compound, space group, system, functional, remark, result, lab value
trigonal SrCa2Se3, "P-3m1, no. 164", -, PET-OMat-S+D3(BJ) (machine-learned potential), -, "min. optical phonon freq. at Γ (imag. as negative) 88.11 cm-1; orientation-averaged phonon thermal conductivity at 300 K 8.451 W/m-K; lattice contribution to the thermal conductivity normal to the c axis at 300 K 8.548 W/m-K; lattice thermal conductivity κL along c at 300 K 8.257 W/m-K; isotopically pure lattice thermal conductivity κ_pure at 300 K, averaged over x, y and z 8.966 W/m-K", -
hexagonal Ti3Cu3SiGe2, "P-62m, no. 189", -, HSE06 hybrid DFT, -, computed bandgap energy 0.00 eV, -
tetragonal Zn3InO4, "I-42m, no. 121", -, HISS, -, density of states within about 0.2 eV of the Fermi energy 0.116 states/eV per atom, -
rhombohedral MgCdPd3Si, "R3m, no. 160", -0.8% axial strain in the [1-100] direction, r2SCAN meta-GGA, -, computed bandgap energy 0.00 eV, -
Y3GaSe2, Immm, +1% biaxial strain in the (001) plane, revTPSS, -, density of states within about 0.2 eV of the Fermi energy 0.238 states/eV per atom, -
orthorhombic CsMgAgSe2, "Cmme, no. 67", using the CsMgAgS2 cell parameters, DFT (PBEsol), -, "orientationally averaged electronic relative permittivity εr,∞ 5.681; directionally averaged long-wavelength refractive index 2.384", -
CsCl-type TlY, Pm-3m, -, PET-OMAD-S (machine-learned potential), -, V/N 26.0 Å³ per atom, volume = 26.39 Å³/atom (diffraction)
VCo3Al2, P4/mmm, -, DFT (PBEsol), without LO-TO splitting, highest Γ-point phonon frequency 372 cm-1, -
Cs2K2CdP2, R-3m, -, DFT (PBEsol), doubtful, "orientationally averaged electronic relative permittivity εr,∞ 5.200; orientation-averaged phonon thermal conductivity at 300 K 0.771 W/m-K; lattice contribution to the thermal conductivity normal to the c axis at 300 K 0.804 W/m-K; lattice thermal conductivity κL along c at 300 K 0.706 W/m-K; isotopically pure lattice thermal conductivity κ_pure at 300 K, averaged over x, y and z 0.773 W/m-K; directionally averaged long-wavelength refractive index 2.280", -
rhombohedral In2Ga3P2As3, "R3m, no. 160", -, r2SCAN meta-GGA, -, formation enthalpy -0.41 eV per atom, -
trigonal SnGe4Pb7, "P3m1, no. 156", -, r2SCAN+SOC, -, formation enthalpy 0.26 eV per atom, -
tetragonal Cd4HgSe5, "I-4m2, no. 119", -, Stillinger-Weber (force field), -, G_VRH 28.41 GPa; E_VRH 72.34 GPa; single-crystal elastic constant C11 93.90 GPa; single-crystal elastic constant C12 27.62 GPa; single-crystal elastic constant C13 37.91 GPa; single-crystal elastic constant C33 83.59 GPa, -
CoC2N2S2, P-1, -, vdW-DF-C09, -, largest on-site spin moment 0.931 μB, "CoC2N2S2 (C2/m): ordered moment = 3.018 μB (for Co, 1.5 K, powder neutron diffraction)"
AgHgPS4, Pc, -, DFT (PBEsol), -, hole eff. mass (directional harmonic avg.) 0.794 m0; G_VRH 17.50 GPa; E_VRH 45.04 GPa; Poisson's ratio (Hill) 0.287; longitudinal sound velocity vl (polycrystalline) 3.350 km/s; polycrystalline shear wave velocity 1.832 km/s, -
Hf2SnS4Se2, P-3m1, +1.8% shear strain between [0001] and [1-100], rVV10, -, min. optical phonon freq. at Γ (imag. as negative) 15.13 cm-1, -
3R-cuprous aluminate, -, (10-10) in-plane biaxial strain of +1%, PET-OMat-S (machine-learned potential), -, V/N 10.4 Å³ per atom, unstrained CuAlO2 (R-3m): volume = 10.04 Å³/atom (diffraction)